First-principles data

## Sb4Te3Se3 (space group Cm)
derived from HSE06, and from the study of doping limits (r²SCAN+rVV10, against HSE06's band edges) results
span between the two doping limits: 0.68 eV

## Mn5Al8 (100) surface (space group I-43m)
DFT (r2SCAN) results
surface energy: 1.60 J/m²

## RbNbO3 (space group C2/m)
DFT (r2SCAN) results
magnetic moment: 0.00 μB per atom

## Mg2Ti5C3 (space group R-3m)
DFT (r2SCAN) results
surface energy of the lowest termination of the easiest face at the C-rich limit: 0.88 J/m²
work function of the lowest termination of the easiest face at the C-rich limit: 4.24 eV

## Zn4O(AsO4)2 (space group P21/c)
r²SCAN+U, scaled to measurement results
energy of Mn²⁺'s emission from r2SCAN+U: 1.70 eV

## Hg2SeS (space group P3121)
r²SCAN+rVV10 results
mean surface energy of the equilibrium shape: 0.35 J/m²
share of the equilibrium shape on its main form of face: 47 %
flatness of the equilibrium shape: 1
elongation of the equilibrium shape: 1.34
sphericity of the equilibrium shape: 0.91
formation energy of a 5 nm particle: -0.170 eV per atom

## Ag3AsSe4 (space group I-42m), temperature: 300, bands: hse06, doping: 20
Boltzmann transport with scattering in proportion to the density of states (r²SCAN's bands fitted to HSE06's, with spin-orbit coupling) results
Seebeck coefficient with 10²⁰ electrons per cm³ at 300 K, with scattering in proportion to the density of states: 62 μV/K
Seebeck coefficient with 10²⁰ holes per cm³ at 300 K, with scattering in proportion to the density of states: 88 μV/K

## 3R-CuInO2, gap: HSE06, wavelength: 589, thickness: 500
DFT (r2SCAN) results
computed Kane energy of the transition across the least direct gap: 0.00 eV

## Nd2GaTe (space group Cmcm)
hybrid DFT (HSE06) results
remark: 4f levels left out
computed band gap: 0.00 eV

## Ca3BeCo16O32 (space group P1)
r²SCAN+U results
magnetic moment: 0.00 μB per atom

## double perovskite NaBa2IO6 (111) surface
r²SCAN+rVV10 results
semilocal electron affinity: 0.82 eV
semilocal ionisation energy: 4.18 eV

## HfMnAs (112) surface (space group Pnma)
r²SCAN+rVV10 results
work function: 4.06 eV

## Mg2WPt9 (space group P4/mmm)
DFT (r2SCAN) results
shear modulus: 100 GPa
Young's modulus: 263 GPa

## Co16SnSi15 (space group Fm-3m)
DFT (r2SCAN) results
volume: 10.8 Å³ per atom

## double perovskite Ba2ZnOsO6, neutral O vacancy
DFT (r2SCAN) results
change of the net moment by a vacancy: 2 μB

## Cu7FeV8O32 (space group Cm)
r²SCAN+U+rVV10 results
remark: the magnetic order is undecided
largest atomic moment: 3.21 μB
magnetisation: 0.12 T
lead of parallel spins over the best other order: 0.0 meV per magnetic atom

## ZnSnSbP (space group Cc)
hybrid DFT (HSE06) results
volume: 26.8 Å³ per atom

## PdSnSe (100) surface (space group P213)
r²SCAN+rVV10 results
work function: 5.02 eV

## ZrPtGa (space group Pnma)
DFT (r2SCAN) results
volume: 17.6 Å³ per atom

## Ti6N (space group P-31c), (0001) surface
DFT (r2SCAN) results
surface energy: 2.45 J/m²

## Cd2ZnSe2S (space group Cmc21), interstitial Fe
r²SCAN+rVV10 results
remark: may include the filling of a band
binding energy of one added Fe atom: -3.03 eV

## Cr2AlC MAX phase (space group P63/mmc)
DFT (r2SCAN) results
volume: 11.3 Å³ per atom

## TbPt2Sn (space group P63/mmc)
DFT (r2SCAN) results
shear modulus: 54 GPa
Young's modulus: 143 GPa

## Mg6MnO8 (space group Fm-3m)
DFT (r2SCAN) results
largest atomic moment: 2.55 μB
magnetisation: 0.00 T
lead of parallel spins over the best other order: -3 meV per magnetic atom

## Pd3Tl2P (space group Cmcm), H interstitial
DFT (r2SCAN) results
binding energy of one added H atom: -0.55 eV
volume that one added H atom takes up: 7.5 Å³
change of the cell's net moment with one H atom added: 0.00 μB

## V3SeCl7 (space group P3m1), bands: r2scan
DFT (r2SCAN) results
width W of the frontier d bands: 1.44 eV
strongest hopping in the frontier d bands: 0.431 eV
spread of the frontier d orbitals' levels: 0.23 eV

## mixed-valence perovskite CsAuI3
hybrid DFT (HSE06) results
computed least direct gap: 0.80 eV
computed band gap with spin-orbit coupling: 0.73 eV
lab value: band gap 1.06 eV (powder, optical absorption edge), band gap 1.31 eV

## Sc2CuAl3 (space group R-3m)
DFT-PBEsol results
density: 3.86 g/cm³
energy above competing phases: -4 meV/atom
states at Fermi level: 0.76 per eV per atom

## Cu16Hg7SnGe8S32 (space group Cm)
r²SCANh results
volume: 20.0 Å³ per atom

## wolframite InNbO4
r²SCAN+rVV10 results
volume: 12.0 Å³ per atom
lab value: volume 11.96 Å³/atom (diffraction)

## BaNb7O9 (space group P4/mmm)
DFT-PBEsol results
shear modulus: 131 GPa
Young's modulus: 327 GPa

## SrMg2F6 (space group P-31m)
r²SCAN+U, scaled to measurement results
energy of Mn²⁺'s emission from r2SCAN+U: 2.00 eV